Calculated properties

Calculations on orthorhombic Mg2PtO4 (Cmmm) with MACE-MPA-0 (machine-learned potential) yield a ΔH_f of -1.95 eV atom⁻¹.
Calculations on Hg2Mn2SeTe3 (P3m1) with MACE-MPA-0 (machine-learned potential) yield a ΔH_f of -0.17 eV atom⁻¹.
With DFT (PBEsol), we obtain for tetragonal ScRh5Sb (P4/mmm) a ΔH_f of -0.36 eV atom⁻¹.
When C6H4S4 (P21/c) is measured, the formation enthalpy is 290.8 kJ/mol (from the enthalpy of combustion). With PET-MAD-S 1.6+D3(BJ) (machine-learned potential), we obtain for α-tetrathiafulvalene (C6H4S4) a ΔH_f of 0.14 eV atom⁻¹.
Calculations on hexagonal TaCrGe (P-62m) with MS-B86bl (remark: doubtful: it includes the strain energy of another functional's geometry) yield a ΔH_f of -0.23 eV atom⁻¹.
Calculations on BaPtIrGa2 (I-4m2) with optB88-vdW yield a ΔH_f of -0.69 eV atom⁻¹.
Calculations on trigonal LaBiCu2O4 (P-3m1) with DFT (PBEsol) yield a ΔH_f of -1.61 eV atom⁻¹.
With MS1, we obtain for Cr3W3Ge2 (R32) (remark: doubtful: it includes the strain energy of another functional's geometry) a ΔH_f of 0.09 eV atom⁻¹.
Measurements on PbSe (Fm-3m) find a formation enthalpy of -98.5 kJ/mol, or -0.51 eV/atom (298.15 K, mean of electrochemical cell and calorimetry values). Calculations on PbSe (Cmcm) with r2SCAN+rVV10 yield a ΔH_f of -0.64 eV atom⁻¹.
Calculations on orthorhombic Cu2HgGeTe4 (Ama2) with DFT (PBEsol) yield a ΔH_f of -0.04 eV atom⁻¹.
With BEEF-vdW, we obtain for Ti3NbRu3Co (Amm2) (remark: doubtful: it includes the strain energy of another functional's geometry) a ΔH_f of -0.53 eV atom⁻¹.
Calculations on tetragonal Ta2Co2Al (P4/mbm) with DFT (PBEsol) yield a ΔH_f of -0.32 eV atom⁻¹.